DFT results

When Ba2InAuAs2 [No. 187] (using the Ba2AgAuAs2 cell parameters) is calculated with HSE06, the density of states within about 0.2 eV of the Fermi level is 0.462 states/eV per atom. We ran PBEsol on CsRbIn2I4 [No. 5] and found that its bulk modulus is 10 GPa. We ran GFN1-xTB (tight binding) on Mo3S3Se2Te [No. 156] (under uniaxial strain of +1.6% in the [1-100] direction, other dimensions fixed) (remark: doubtful: it relaxed to a cell whose proportions differ from the given one's by over 8%) and found that its computed band gap is 0.11 eV. When LaScS2 [No. 160] is calculated with AM05 (remark: doubtful), the mean Fermi velocity is 3.699 10⁵ m/s. When Al5InAs6 [No. 162] (-2% axial strain in the [1-100] direction) is calculated with HSE03, the computed band gap is 0.00 eV. When TiRh2Zn [No. 225] is calculated with HSEsol+SOC, the density of states within about 0.2 eV of the Fermi level is 0.089 states/eV per atom. We ran HSE06 on BeZn4Se4Te [No. 8] (remark: without LO-TO splitting) and found that its highest zone-center phonon frequency is 472 cm-1. When NaBi2TaO6 [No. 146] is calculated with SevenNet-l3i5 (machine-learned potential), the formation energy is -1.91 eV/atom. We ran MACE-MPA-0 (machine-learned potential) on BaRhSnGe2 [No. 107] (remark: without LO-TO splitting) and found that its highest zone-center phonon frequency is 183 cm-1. We ran HSE06 on La2Cu [No. 58] (remark: doubtful: it relaxed to a cell whose proportions differ from the given one's by over 8%) and found that its formation energy is 0.08 eV/atom. We ran PET-MAD-S 1.6 (machine-learned potential) on AlB4As5 [No. 160] and found that its lowest optical phonon at the zone centre (negative if imaginary) is 71.59 cm⁻¹. We ran BLYP on Rb2MgI4 [No. 139] and found that its computed smallest direct gap is 2.654 eV. We ran PBEsol on HfWZr2C4 [No. 47] (using the HfWTi2C4 cell parameters) and found that its phonon-limited resistivity at 300 K is 19.0 μΩ cm. We ran MACE-MPA-0 (machine-learned potential) on Ca2La4Co3Ni [Cm] (remark: doubtful: it relaxed to a cell whose proportions differ from the given one's by over 8%) and found that its formation energy is -0.10 eV/atom. We ran r2SCAN+D3(BJ) on SiSSe [No. 12] (-4.5% biaxial strain in (001), no Poisson relaxation) (remark: without LO-TO splitting) and found that its highest zone-center phonon frequency is 600 cm-1. We ran HSE03 on V2Fe [No. 15] (using the Mn2Fe cell parameters) and found that its density of states within about 0.2 eV of the Fermi level is 0.584 states/eV per atom. When Lu2O2HF [No. 160] is calculated with OFR2 (remark: doubtful: it includes the strain energy of another functional's geometry), the energy of mixing from LuOH and LuOF in the R-3m structure is 13.57 meV/atom. When Ga3AlN2SbP [No. 8] is calculated with HISS (remark: doubtful: the cell isn't fully relaxed), the computed band gap is 0.00 eV. We ran r2SCAN on CsRbSn2O3 [No. 166] and found that its lattice constant a is 6.139 Å, its lattice constant c is 16.15 Å, its density is 4.762 g/cm³, its mean distance to the nearest neighbour is 2.364 Å, its shortest distance from Cs to its first shell of neighbours is 3.222 Å and its longest distance from Cs to its first shell of neighbours is 3.222 Å. We ran OFR2 on Hf3CN2 [Immm] and found that its volume is 11.7 Å³/atom. When Ga2InB2P5 [Cm] is calculated with PBEsol, the mean distance from the In site to its 4 nearest neighbours is 2.474 Å. We ran PBEsol+SOC on MoPt2 [Immm] and found that its density of states within about 0.2 eV of the Fermi level is 0.635 states/eV per atom and its mean Fermi velocity is 4.857 10⁵ m/s. We ran r2SCAN on Al5N2P2Sb [No. 160] (+1.5% axial strain in the [11-20] direction) and found that its mean transverse strain is -0.469 %. When SiSe2 [No. 21] is calculated with PET-OMat-S+D3(BJ) (machine-learned potential), the volume is 24.1 Å³/atom. Measurements on SiSe2 (Ibam) find a volume of 28.28 Å³/atom (diffraction). We ran r2SCAN on BaSn2S3 [I4/mmm] and found that its formation energy is -1.03 eV/atom. When LaBiO2S [No. 156] is calculated with PET-OMAD-S (machine-learned potential) (remark: without LO-TO splitting), the highest zone-center phonon frequency is 365 cm-1. When NbMo [No. 74] is calculated with optB88-vdW, the density of states within about 0.4 eV of the Fermi level is 0.707 states/eV per atom. We ran PBEsol on MgMn3SeTe3 [No. 5] (using the MgMn3STe3 cell parameters) and found that its net magnetic moment is 0.00 μB/atom. We ran MACE-MPA-0 (machine-learned potential) on Ta3C2S [No. 194] and found that its volume is 12.7 Å³/atom. We ran GFN1-xTB (tight binding) on CoSi [No. 62] (+1.2% biaxial strain parallel to (001)) (remark: doubtful: it relaxed to a cell whose proportions differ from the given one's by over 8%) and found that its volume is 12.7 Å³/atom. When GaAl3AsSb3 [P3m1] is calculated with HSE06, the computed band gap is 0.27 eV. When BaSi2 [No. 186] is calculated with HISS+SOC, the density of states within about 0.2 eV of the Fermi level is 0.112 states/eV per atom.